Calculations on Cs2HfF6 [P63mc] with r2SCAN meta-GGA yield an E_form of -3.7 eV/atom.
Calculations on SbTeBr [Pnma] with HSE06 hybrid DFT yield a calculated Eg^dir of 1.59 eV.
With DFT (PBE), we obtain for Cs2PdTeO5 [Pm] an E_form of -1.2 eV/atom.
With RPBE, we obtain for B2 Ce1 Os3 [P6/mmm] (compare: mixture) a RPBE band gap of 0.00 eV.
Experiment gives FeSe2 (Pnnm) a band gap of 0.9 eV. Calculations on dzharkenite (iron diselenide) with DD-r2SCANH with spin-orbit coupling yield a calculated electronic band gap of 0.8 eV.
With HSE06 hybrid DFT, we obtain for Br3 Li1 Pb1 [Pnma] a calculated Eg^dir of 4.03 eV.
With derived from the RPA on formation and cohesion (on PBEsol's orbitals), we obtain for B1 Be1 Ga1 S4 [I4̄] a random-phase approximation (RPA) formation energy E_f normalized per S atom of -1.50 eV.
Calculations on As1 Co1 Fe1 O5 [C2/c] with r2SCAN+U yield a mass per unit volume of 4.72 g/cm³ and a ΔE vs. competing phases of 16 meV per atom.
With r2SCAN meta-GGA, we obtain for Ac1 Co1 H6 [R3̄m] a volume per atom of 9 Å3/atom.
Calculations on Cu1 F4 Na1 [Cmc2₁] with r2SCAN meta-GGA yield a mass per unit volume of 3.66 g/cm³, a ΔE vs. competing phases of -17 meV per atom and a crystal binding energy relative to isolated atoms of 3.57 eV/atom.
With DFT (PBE), we obtain for GdAgTl [P63/mmc] a calculated electronic band gap of 0.0 eV.
Calculations on P8O17 [P1] with r2SCAN+D4 yield a volume per atom of 13 Å3/atom.
As measured, RuO2 (P42/mnm) has a volume of 10.46 Å³/atom (diffraction). Calculations on ruthenia (RuO₂) [Pnma] (nonmagnetic calculation) with r2SCAN meta-GGA yield a volume per atom of 12 Å3/atom.
Calculations on BeB2O4 [Cc] with r2SCAN meta-GGA yield a volume per atom of 7 Å3/atom.
Calculations on Ag3Pb(PO4)2 [C2/m] with r2SCAN meta-GGA yield a magnetization M of 0.0 μ_B/atom.
Experimentally, FeGaO3 (Pna21) has a density of 5330 kg/m³, or 5.33 g/cm³. With r2SCAN meta-GGA, we obtain for gallium iron oxide (FeGaO₃) [Pc] a mass per unit volume of 5.55 g/cm³, a ΔE vs. competing phases of 52 meV per atom and a crystal binding energy relative to isolated atoms of 5.04 eV/atom.